We ran r2SCAN+U on hexagonal manganese(II) oxide (MnO) (space group P6₃mc) and found that its volume per atom is 13.4 Å^3/atom. When MnO (Fm-3m) is measured, the volume is 10.97 Å³/atom (diffraction).
When Ta3W5Ni4 (space group P4/mmm) is calculated with r²SCAN, the shear modulus μ is 115 GPa and the modulus of elasticity is 303 GPa.
When wurtzite-derived Zn₃MoN₄ is calculated with PBE, the mass density is 5.81 g/cm^3, the decomposition energy ΔEd (compound minus competing phases) is -47 meV/atom and the cohesive energy (E_coh) is 4.03 eV/atom.
When monoclinic LiMn₄CrO₆ (space group C2) is calculated with r2SCAN+U, the largest atom-resolved magnetic moment is 4.20 μ_B, the magnetization is 0.29 T and the E(lowest non-FM order) − E(FM) is -52 meV per magnetic atom.